First-principles data

cadmium manganese sulfide CdMnS₂ [Cm, no. 8], +2.4% uniaxial strain parallel to [100]
functional: LDA
cell volume per atom: 21.8 Å^3/atom

MnBr2, sheet, on the lattice of FeBr2
functional: PBEsol
mean nearest-neighbour (NN) spacing: 2.629 angstrom
thickness t measured between outermost atomic centres: 3.168 angstrom
⟨d⟩ from the Mn site to its 6 NNs: 2.629 angstrom

cadmium germanium nitride [P3m1, no. 156]
functional: SevenNet-l3i5 (machine-learned potential)
C44: 44.48 GPa

calcium zinc oxide Ca₅ZnO₆ [P6̄m2, no. 187]
functional: r2SCAN
crystallographic density Dx: 3.180 g/cm^3
mean nearest-neighbour (NN) spacing: 2.222 angstrom
lattice constant a: 3.948 angstrom
unit cell dimension c: 13.99 angstrom
⟨d⟩ from the Ca site to its 5 NNs: 2.316 angstrom

lanthanum lutetium oxide [P3m1, no. 156], (0001) in-plane biaxial strain of -2%
functional: PBEsol
total (electronic + ionic) dielectric constant: 20.0
experimental value: unstrained LaLuO3 (perovskite, Pnma): static permittivity 22 (single crystal)

Na₄ZnTe₂Cl₂ [I4/mmm, no. 139]
functional: SevenNet-l3i5 (machine-learned potential)
remark: without LO-TO splitting
highest Γ-point phonon frequency: 250 1/cm

LiLaAg₂ intermetallic [P4/mmm, no. 123]
functional: PBEsol
C13: 39.68 GPa
C33: 58.73 GPa
C44: 26.13 GPa
ν (Hill average): 0.333
polycrystalline P-wave velocity: 3.276 km s⁻¹
polycrystalline shear wave velocity: 1.638 km s⁻¹

pyrite-type HAlO₂, +2.4% uniaxial strain parallel to [001]
functional: PBE
average electron effective mass: 0.37 m_0

Mo₂Se₃Te [P3m1, no. 156], 15% unlike-species pairs, P3m1 ordering
functional: PET-OMat-S+D3(BJ) (machine-learned potential)
formation energy from the elements: -0.56 eV/atom

Ca2OsH6 [Fm-3m]
functional: PBE
cell volume per atom: 10.6 Å^3/atom

In₄Te₂SeS [P3m1, no. 156], -4.5% biaxial (0001) strain at constant perpendicular cell length
functional: PBE+D3(BJ)
mean nearest-neighbour (NN) spacing: 2.683 angstrom
shortest S–neighbor distance in the first coordination shell: 2.553 angstrom
maximum distance from S to its first-shell neighbors: 2.553 angstrom

indium copper gallium oxide InCuGa₂O₄ [P6̄m2, no. 187]
functional: MACE-MPA-0 (machine-learned potential)
lowest ω_opt(Γ) (< 0 if imaginary): 42.17 1/cm

CeLuB₆C₆ [R3m, no. 160]
functional: PBEsol
remark: doubtful
DOS near EF (about ±0.4 eV): 0.461 states/eV per atom

barium germanide Ba₂Ge [Pnma, no. 62]
functional: PBE
cell volume per atom: 40.0 Å^3/atom
experimental value: volume 38.42 Å³/atom (diffraction)

In2Ga3AuAs6 [P3m1]
functional: PET-OMAD-S (machine-learned potential)
lowest ω_opt(Γ) (< 0 if imaginary): 22.23 1/cm

hafnium nickel germanide HfNiGe [F4̄3m, no. 216]
functional: MACE-MPA-0 (machine-learned potential)
cell volume per atom: 16.7 Å^3/atom

wurtzite aluminum antimonide [P6₃mc, no. 186], (101̄0) in-plane biaxial strain of -1.5%
functional: LDA
remark: without LO-TO splitting
highest Γ-point phonon frequency: 337 1/cm
experimental value: unstrained AlSb (F-43m): highest zone-centre phonon 319 cm⁻¹ (infrared reststrahlen reflectivity)

t-lanthanum niobate, pressurized to 9 GPa
functional: PBE
cell volume per atom: 13.4 Å^3/atom
experimental value: LaNbO4 (C2/c) at ambient pressure: volume 13.85 Å³/atom (diffraction)

tantalum tungsten sulfide TaWS₄ [P6̄m2, no. 187], +3% biaxial (0001) strain at constant perpendicular cell length
functional: PBE+D3(BJ)
calculated Eg: 0.00 eV

SiSSe [P3m1, no. 156], cell parameters taken from GeSSe
functional: PET-OMat-S+D3(BJ) (machine-learned potential)
C44: 4.61 GPa
ν (Hill average): 0.180

HgIn₂As₂Br₂ [C2, no. 5]
functional: PW91
average electron effective mass: 0.23 m_0

cubic cobalt monogermanide
functional: vdW-DF
cell volume per atom: 13.3 Å^3/atom

MoNbS₂Se₂ [P6̄m2, no. 187], cell parameters taken from MoReS₂Se₂
functional: rSCAN
calculated Eg: 0.00 eV

zirconium disilicide [Fddd, no. 70], (001) in-plane biaxial strain of -3%
functional: PET-OMAD-S (machine-learned potential)
E_strain: 24.88 meV atom⁻¹
mean in-plane normal stress in the tension-positive convention: -8.798 GPa

antimony [P6/mmm, no. 191], pressurized to 1 GPa
functional: PBE
DOS near EF (about ±0.4 eV): 0.579 states/eV per atom

α-MnS [Fm-3m]
functional: PBE
remark: not the ground state
total magnetic moment per atom: 2.23 μB per atom

lanthanum magnesium silicide LaMgSi [I4₁md, no. 109]
functional: LDA
crystallographic density Dx: 4.391 g/cm^3
mean nearest-neighbour (NN) spacing: 2.792 angstrom
lattice constant a: 4.335 angstrom
unit cell dimension c: 15.40 angstrom
⟨d⟩ from the Mg site to its 3 NNs: 2.535 angstrom

titanium tantalum hafnium silicide Ti₂TaHfSi₄ [Pmmm, no. 47], (001) in-plane biaxial strain of +1%
functional: PBEsol
lattice constant a: 3.673 angstrom
lattice parameter b: 4.461 angstrom
unit cell dimension c: 7.496 angstrom
crystallographic density Dx: 7.674 g/cm^3
mean nearest-neighbour (NN) spacing: 2.611 angstrom
shortest Hf–neighbor distance in the first coordination shell: 2.650 angstrom

hexagonal hafnium diboride, (0001) in-plane biaxial strain of +2.4%
functional: PBEsol
lattice constant a: 3.201 angstrom
unit cell dimension c: 3.404 angstrom
crystallographic density Dx: 11.00 g/cm^3
mean nearest-neighbour (NN) spacing: 2.069 angstrom
shortest B–neighbor distance in the first coordination shell: 1.848 angstrom
maximum distance from B to its first-shell neighbors: 1.848 angstrom
experimental value: unstrained HfB2 (P6/mmm): a = 3.133, c = 3.463 Å (polycrystal, 91.4% dense, X-ray diffraction), density 11.19 g/cm³

PbGe7 [P3m1]
functional: PBEsol
DOS near EF (about ±0.2 eV): 0.124 states/eV per atom

Hg₂AsI [R3m, no. 160]
functional: SevenNet-0 (machine-learned potential)
bulk elastic modulus: 17 GPa

Mo₄Se₇S, freestanding sheet, biaxially strained in plane by -1%
functional: PBEsol
mean nearest-neighbour (NN) spacing: 2.467 angstrom
thickness t measured between outermost atomic centres: 3.397 angstrom
shortest Mo–neighbor distance in the first coordination shell: 2.383 angstrom
maximum distance from Mo to its first-shell neighbors: 2.514 angstrom